First-principles data

Be3ZnO4 (I-42m), +1% biaxial strain in the (001) plane | GGA-PBEsol (remark: without LO-TO splitting) | highest zone-center phonon frequency: 774 cm⁻¹
Ni3S2 (R32) | GGA-PBE | volume: 13.5 Å³ per atom [expt.: volume = 13.50 Å³/atom (diffraction)]